DFT results

CdI2-type PtSe2 by PBE+D3(BJ) -> V/N 19.8 Å3/atom [measured: volume = 20.18 Å³/atom (diffraction)]
Pd5Ge2Si3 (space group C2/m) by MACE-MPA-0 (machine-learned potential) -> V/N 16.1 Å3/atom
Li2SrHfGe2 (space group P-62m) by PBE -> softest optical mode frequency at q = 0 (negative if unstable) 42.94 cm⁻¹
V2Ir3Cu3 (space group P-4m2) by PET-OMat-S (machine-learned potential) -> C44 87.45 GPa
gold chromium oxide AuCrO2 (space group C2/m) by revTPSS (remark: doubtful: it includes the strain energy of another functional's geometry) -> formation energy -1.24 eV per atom
cubic CaF2, +2% biaxial strain parallel to (001) by PBE -> theoretical E_gap 6.81 eV [measured: unstrained CaF2 (Fm-3m): optical gap = 11.11 eV (single crystal, synchrotron normal-incidence reflectance)]
cadmium mercury telluride CdHgTe2 (space group P-4m2), +1% biaxial strain parallel to (100) by Stillinger-Weber (force field) (remark: without LO-TO splitting) -> highest phonon wavenumber at q = 0 (without LO–TO splitting) 192 cm⁻¹
zirconium tantalum niobium nitride Zr2TaNb2N5 (space group Imm2), ε = +3% along [100], all other strain components zero by PBE -> theoretical E_gap 0.00 eV
Tl2CO3 (space group C2/m), +4.5% biaxial strain parallel to (010) by PBEsol (remark: doubtful) -> direction-averaged hole mass m_h (harmonic mean) 1.999 m₀
lithium copper oxide LiCuO (space group Cmcm) by PBE -> formation energy -1.13 eV per atom [measured: LiCuO (I4/mmm): formation enthalpy = -391.9 kJ/mol, or -1.354 eV/atom (powder, 298 K, oxide melt drop solution calorimetry)]
TaNb2AsO10 (space group Pm), 12 GPa by PBEsol -> direction-averaged hole mass m_h (harmonic mean) 1.650 m₀
Sn2GeSi5 (space group Cmm2) by HSE06 -> theoretical minimum direct band gap 0.714 eV
MgLu2TiO6 (space group P4/mmm), on the lattice of MgLa2TiO6 by PBEsol (remark: doubtful) -> direction-averaged hole mass m_h (harmonic mean) 1.310 m₀
PbSO4, two-dimensional crystal, fixed SnSO4 cell by PW91 -> ionization potential 7.50 eV
PbSbAsO6 (space group P-31c), -2.4% biaxial strain parallel to (0001) by MACE-MPA-0 (machine-learned potential) -> E_strained − E_unstrained 14.75 meV atom⁻¹, direction-averaged in-plane stress σ_ip (positive for tension) -7.012 GPa
tantalum molybdenum tin sulfide TaMoSn2S8 (space group Pmm2), +1% biaxial strain parallel to (010) by rev-vdW-DF2 (remark: doubtful: it relaxed to a cell whose proportions differ from the given one's by over 8%) -> V/N 22.0 Å3/atom
TaVO5 (space group P21/m), -3% uniaxial strain along [100], other dimensions held by r2SCAN -> nearest-neighbor distance averaged over all atoms 1.806 angstrom, shortest Ta–neighbor distance in the first coordination shell 1.898 angstrom, maximum first-shell Ta–neighbour separation r_max 2.233 angstrom
21R-SiC (space group R3m), uniaxial strain ∥ [1-100]: +4.5% by PBEsol -> direction-averaged hole mass m_h (harmonic mean) 0.552 m₀, E_strained − E_unstrained 28.82 meV atom⁻¹, tension-positive uniaxial stress 19.61 GPa [measured: unstrained SiC (phase not stated): hole mass = 1 m_e]
defect chalcopyrite ZnGa2S4 (space group I-4), +2% biaxial strain parallel to (001) by PBEsol -> V/N 21.0 Å3/atom
WPtS3Te (space group P3m1) by PBE+D3(BJ) -> density ρ 8.536 g/cm³, nearest-neighbor distance averaged over all atoms 2.471 angstrom, length of lattice vector a 3.362 angstrom, c-axis length 11.98 angstrom, mean Pt-site bond distance (CN = 6) 2.428 angstrom
lithium zirconium oxide Li8ZrO6 (space group R-3) by WC -> theoretical minimum direct band gap 5.204 eV
cobalt hafnium zirconium silicide Co4HfZrSi4 (space group P4/mmm), uniaxial strain ∥ [110]: +1.2% by PET-OMat-S (machine-learned potential) -> E_strained − E_unstrained 1.652 meV atom⁻¹, tension-positive uniaxial stress 3.240 GPa
KNaSbNbO6 (space group Pmmm) by PBE -> softest optical mode frequency at q = 0 (negative if unstable) -138.6 cm⁻¹
In2Al2AsPSb2 (space group Pmm2), uniaxial strain ∥ [100]: -3% by PET-MAD-S 1.6 (machine-learned potential) -> V/N 27.6 Å3/atom
yttrium scandium indium nitride Y2ScInN4 (space group I-4m2), +3% biaxial strain parallel to (001) by PBE (remark: without LO-TO splitting) -> highest phonon wavenumber at q = 0 (without LO–TO splitting) 503 cm⁻¹
lead zirconium oxide PbZrO3 (space group I4/m) by PBE (remark: doubtful: it includes the strain energy of another functional's geometry) -> formation energy -2.48 eV per atom
SnPtSe4, sheet, +2% biaxial strain in its plane by PET-OMAD-S (machine-learned potential) -> softest optical mode frequency at q = 0 (negative if unstable) 71.48 cm⁻¹
YScSi2O7 (space group C2), +2.4% biaxial strain in the (001) plane by r2SCAN+D3(BJ)-ATM -> direction-averaged hole mass m_h (harmonic mean) 2.169 m₀
GeSi5 (space group Imm2), uniaxial strain ∥ [001]: +3% by PBEsol -> maximum first-shell Ge–neighbour separation r_max 2.420 angstrom, average lateral strain -0.799 %
Ti3W3Al2C4 (space group P-3m1) by PET-MAD-S 1.6 (machine-learned potential) (remark: without LO-TO splitting) -> highest phonon wavenumber at q = 0 (without LO–TO splitting) 653 cm⁻¹
Sn2PbZrO6 (space group Fm-3m) by PBEsol -> softest optical mode frequency at q = 0 (negative if unstable) -213.3 cm⁻¹
Hf3InN4 (space group Pm-3m) by MACE-MPA-0 (machine-learned potential) -> formation energy -1.19 eV per atom